Simulation summary

formula, space group, system, theory, remark, calculated minimum vertical gap between the valence and conduction bands [eV], experimental value
orthorhombic Cs2CdGe3S8, P212121, -, B3LYP, -, 3.70, band gap 3.38 eV (orthorhombic)
orthorhombic KY(TeO3)2, Pnma, geometry optimized with r2SCAN, G0W0@PBE, -, 5.06, -
Ba3P3O10Cl, Pca21, on the r2SCAN structure, HISS, -, 7.93, -
In6S7, P21/m, on the r2SCAN structure, CAM-B3LYP, -, 3.27, band gap 0.93 eV (optical band-edge spectroscopy)
hexagonal In2BP3O12, P63/m, -, HSEsol, -, 6.19, -
YAlO3 perovskite, -, -, PBE0, -, 8.22, -
monoclinic Pb2O3, P21/c, geometry optimized with r2SCAN, DD-r2SCANH with spin-orbit coupling, -, 2.43, -
perovskite TbScO3, -, geometry optimized with r2SCAN, DD-r2SCANH, 4f levels left out, 7.28, "TbScO3 (Pnma): optical gap 5.61 eV (extrapolated as a direct edge, at an unstated temperature, by spectroscopic ellipsometry, on a film)"
double perovskite Cs2NaFeCl6, Fm-3m, on the r2SCAN+U+rVV10 structure, LC-ωPBE, -, 8.46, "band gap 2.48 eV (cubic ordered double perovskite, single crystal, 90 K, optical absorption)"
spinel MnCr2S4, Fd-3m, -, HSE, -, 2.52, -
tetragonal HgF, I4/mmm, -, "HSE06, corrected for spin-orbit coupling", -, 3.96, -
monoclinic LiZnPO4, Cc, -, HSEsol, -, 6.34, -
wurtzite-derived Zn2PN3, -, geometry optimized with r2SCAN, DD-r2SCANH with spin-orbit coupling, -, 5.56, -
spinel CdIn2O4, Fd-3m, on the r2SCAN structure, evGW0, -, 2.97, -
rhombohedral CsGeBr3, -, structure relaxed with r2SCAN+rVV10, HISS, -, 1.78, -
cubic Tl2Cd2(SO4)3, P213, -, PBE+D3, D3 may have made this false, 4.19, -
orthorhombic I, Cmce, structure relaxed with r2SCAN+rVV10, an optimally tuned hybrid with spin-orbit coupling, -, 2.15, band gap 1.35 eV (electrical and photoconductivity measurements)
FeI2, P-3m1, -, r²SCAN, -, 0.81, -
orthorhombic BaHgS2, Pmc21, -, revTPSS, -, 1.28, -
trigonal Bi4GeTe7, P-3m1, structure relaxed with r2SCAN+rVV10, PBE0, -, 1.45, "band gap 0.21 eV (powder, temperature dependence of resistivity in the intrinsic region)"
orthorhombic CsBi3Se5, Pnma, -, PBE0, -, 2.19, -
ceria (CeO2), Fm-3m, -, HSE, -, 3.78, "smallest direct gap 3.27 eV (cubic fluorite, powder, UV-vis absorption)"
tetragonal CuAs2O4, P42/mbc, -, PBE0, -, 4.42, -
orthorhombic CsHoZnTe3, Cmcm, structure relaxed with r2SCAN+rVV10, G0W0@PBE, 4f levels left out, 2.49, "band gap 2.12 eV (orthorhombic, approximate)"